Computed values

We ran PBE+D3(BJ) on GaInS<sub>2</sub> (P-6m2) (+1.5% biaxial strain in the (0001) plane) and found that its lattice constant a is 3.789 Å, its lattice constant c is 15.68 Å, its density is 4.236 g/cm³, its mean distance to the nearest neighbour is 2.459 Å, its shortest distance from Ga to its first shell of neighbours is 2.407 Å and its longest distance from Ga to its first shell of neighbours is 2.461 Å.
Measurements on unstrained Ti3C2Si (P63/mmc) find a = 3.066 Å (powder, X-ray diffraction) and a density of 4520 kg/m³, or 4.52 g/cm³. We ran DFT-r2SCAN on Ti<sub>3</sub>C<sub>2</sub>Si MAX phase (+0.5% uniaxial strain along [1-100]) and found that its lattice constant a is 3.082 Å, its lattice constant c is 17.67 Å, its density is 4.485 g/cm³, its mean distance to the nearest neighbour is 2.208 Å, its shortest distance from C to its first shell of neighbours is 2.091 Å and its longest distance from C to its first shell of neighbours is 2.195 Å.
We ran PBE+U on MnPdNaF<sub>6</sub> (P4<sub>2</sub>nm) and found that its lattice constant a is 4.934 Å and its lattice constant c is 10.20 Å.
In experiments on unstrained CdTe (P63mc), a = 4.57, c = 7.47 Å. In experiments on unstrained CdTe (wurtzite, P63mc), the density is 5.9 g/cm³ (300 K). We ran DFT-PBEsol on wurtzite CdTe (P63mc) (-1% uniaxial strain along [1-100]) and found that its lattice constant a is 4.540 Å, its lattice constant c is 7.509 Å, its density is 5.903 g/cm³, its mean distance to the nearest neighbour is 2.794 Å, its shortest distance from Cd to its first shell of neighbours is 2.794 Å and its longest distance from Cd to its first shell of neighbours is 2.804 Å.
When InGa<sub>2</sub>Sb<sub>2</sub>Bi (P3m1) is calculated with DFT-PBEsol, the lattice constant a is 4.471 Å, the lattice constant c is 10.96 Å, the density is 6.187 g/cm³ and the mean distance to the nearest neighbour is 2.688 Å.
When BiPbPdCo (Amm2) is calculated with DFT-PBE, the lattice constant a is 4.381 Å, the lattice constant b is 3.597 Å and the lattice constant c is 10.44 Å.
When a sheet of GaS is calculated with DFT-r2SCAN, the lattice constant a is 3.597 Å, the mean distance to the nearest neighbour is 2.335 Å and the height between the outermost atoms is 4.573 Å.
We ran DFT-PBEsol on Zr5TiN6 (C2/m) (+4.5% uniaxial strain along [001]) and found that its lattice constant a is 9.960 Å, its lattice constant b is 4.487 Å, its lattice constant c is 6.660 Å, its density is 6.959 g/cm³, its mean distance to the nearest neighbour is 2.244 Å and its shortest distance from N to its first shell of neighbours is 2.243 Å.